Calculated properties

At the DFT (PBEsol) level, pyrite iron disulfide(0 0 1) surface (5.3 Å film) (remark: doubtful) shows a mean distance to the nearest neighbour of 2.162 Å, a distance between the film's outermost nuclei of 3.847 Å and a shortest distance between two atoms of 2.159 Å.

At the optB88-vdW level, an Al-for-Si substitution (site 4 of 4) in SnSi4C5 (R3m, #160) (1 in 16) (remark: doubtful: it includes the strain energy of another functional's geometry) shows a substitution energy of 0.47 eV.

According to DFT (PBEsol), a (1 0 0)-oriented surface of KZnBi intermetallic (P4/nmm, #129) (7.1 Å film) has a surface energy of 0.31 J/m2.

At the HSE06@PBE level, a slab model of the (110) surface of sodium selenide (about 10 Å thick, with Ag for the outermost Na) shows a theoretical band gap of 1.34 eV.

According to PBE+D3(BJ), Ga2Al4As3Sb3 (Pm, #6) has a hole mass (harmonic mean over directions) of 0.134 m_e.

At the AM05 level, neutral antisite Zr on the Ti sublattice in ZrTi3N4 (zirconium titanium nitride) (Pm-3m, #221) (32-atom cell, from the pure elements) (remark: doubtful: it includes the strain energy of another functional's geometry) shows a formation energy of 0.03 eV.

At the DFT (PBEsol) level, the (100) surface of NiFe (C2) (8.1 Å film) shows a density of states within about 0.2 eV of the Fermi level of 0.903 states/eV per atom, a spin polarisation near the Fermi level of -69.45 % and a largest spin moment on one atom of 2.777 μB.

At the PBE+D3 level, S substituting for Se (site 3 of 4) in InGa3Se4 (P3m1) (1 in 16) (remark: doubtful: it includes the strain energy of another functional's geometry) shows a substitution energy of -0.18 eV.

At the DFT (PBEsol) level, a N-for-O substitution (site 3 of 4) in LiTi2O4 (lithium titanium oxide) (Imm2, #44) (1 in 20) (remark: doubtful: the average over energy may be far from the value at the Fermi level itself, and can even change the other way) shows a density of states within about 0.4 eV of the Fermi level of 0.226 states/eV per atom.

At the DFT (PBEsol) level, chalcopyrite magnesium silicon arsenide(1 1 0) surface (12.6 Å film) shows a surface energy of 0.71 J/m2.

According to HSE06@PBE, the (11-20) surface of CdZnSeTe (P3m1) (4.3 Å film) has an electron affinity of 3.09 eV.

At the DFT (r2SCAN) level, a two-dimensional crystal of Tl5InI6 (thallium indium iodide) (remark: doubtful) shows an ionization energy of 5.10 eV.

According to SevenNet-0+D3(BJ) (machine-learned potential), Sb4Se3S3 (Pmn21) has a volume of 24.8 Å³/atom.

At the HSEsol level, a neutral Ga-on-Sb antisite (next to 1 Ga and 3 In) in CuPt-ordered InGaSb2 (R3m) (28-atom cell) (remark: doubtful) shows a net spin moment of the cell of 0.000 μB.

At the DFT (PBE) level, a slab model of the (110) surface of rhodium aluminide (about 8 Å thick) shows a density of states within about 0.2 eV of the Fermi level of 0.423 states/eV per atom.

According to PBE0@PBE, tantalum pentoxide(0 1 0) surface (Pmmn, #59) (6.6 Å film) has an ionization energy of 7.24 eV.

At the DFT (PBE) level, the (100) surface of beta-MnO2 (P42/mnm) (4.5 Å film) (remark: not the ground state) shows a surface energy of 0.80 J/m2.

According to PBE+D3(BJ), a (11-20)-oriented surface of MgZnO2 (magnesium zinc oxide) (P3m1, #156) (8.2 Å film) (remark: doubtful: it includes the strain energy of another functional's geometry) has a surface energy of 1.50 J/m2.

According to DFT (PBE), Al5Ga3N8 (aluminum gallium nitride) (P-4, #81) has a volume of 11.1 Å³/atom.

According to DFT (PBEsol), SnGe5C6 (Cm) has a formation energy of 0.47 eV/atom.

According to DFT (r2SCAN), minrecordite (CaZnC2O6) has a volume of 10.7 Å³/atom.

At the DFT (PBE) level, Hf2TiSiO8 (I-4m2, #119) shows a static dielectric constant of 18.1.

According to DFT (PBE), L12 Pd3Sn(1 1 1) surface (6.9 Å film) has a work function of 4.75 eV.

According to DFT (PBE), a two-dimensional crystal of skippenite (Bi2Se2Te) (3 layers) has a theoretical band gap of 0.77 eV. As measured, bulk Bi2Se2Te (alloy, R-3m) has a band gap of 0.25 eV (ARPES at 10-80 K).

According to DFT (PBEsol), a (1 1 0)-oriented surface of Ta2WRu intermetallic (P4/mmm, #123) (6.7 Å film) has a work function of 4.72 eV.

According to SevenNet-0 (machine-learned potential), the (110) surface of Co2FeAl (Fm-3m) (8.0 Å film) has a surface energy of 2.26 J/m2.

According to WC, the (001) surface of Li4NH (I41/a) (12.3 Å film) (remark: doubtful: it includes the strain energy of another functional's geometry) has a surface energy of 0.87 J/m2.

According to DFT (PBE), a neutral single vacancy in face-centered cubic magnesium (27-atom cell, from the pure elements) (remark: doubtful: it includes the strain energy of another functional's geometry) has a formation energy of 0.97 eV. In the lab, Mg (hcp, P63/mmc) shows a vacancy formation energy of 0.81 eV.

According to DFT (r2SCAN), hafnium silicon selenide(1 0 0) surface (P4/nmm, #129) (8.9 Å film) has a work function of 4.66 eV.

At the DFT (r2SCAN) level, InGa2Al3As5P (Cm, #8) (remark: doubtful: it includes the strain energy of another functional's geometry) shows an energy of mixing from InGa2Al3P6 and InGa2Al3As6 in the Cm structure of 1.907 meV/atom.

According to hybrid DFT (HSE06), Al2AsBi(11-20) surface (P3m1, #156) (6.4 Å film) has a theoretical smallest direct gap of 1.105 eV.

According to rev-vdW-DF2, TiMoS4 (titanium molybdenum sulfide) (P-6m2, #187) (remark: doubtful) has a density of states within about 0.4 eV of the Fermi level of 0.229 states/eV per atom.